Calculated properties

Within r2SCAN, HfNb4Be2P (I4/mcm, #140) is found to have a volume of 15.2 Å³/atom.
Within r2SCAN+rVV10, Ca3(CN2)Te2 (C2/m, #12) is found to have a volume of 22.9 Å³/atom.
Na4LiF5 (R-3m, #166) was studied in r2SCAN, where its volume equals 11.3 Å³/atom.
In experiments on AgPO3 (P21/c), the volume is 13.24 Å³/atom (293 K, diffraction). Within PBE, silver metaphosphate (I4122, #98) is found to have a volume of 32.0 Å³/atom.
Ta4Ni2C (Fd-3m, #227) was studied in r2SCAN, where its volume equals 14.0 Å³/atom.
CaSbO2Cl (Cmcm, #63) was studied in r2SCAN, where its volume equals 17.2 Å³/atom.
Within r2SCAN, thallium magnesium chloride (Pm-3m, #221) is found to have a volume of 24.6 Å³/atom.
Within r2SCAN+rVV10, Cs4Au3NH2 (Amm2, #38) is found to have a volume of 28.3 Å³/atom.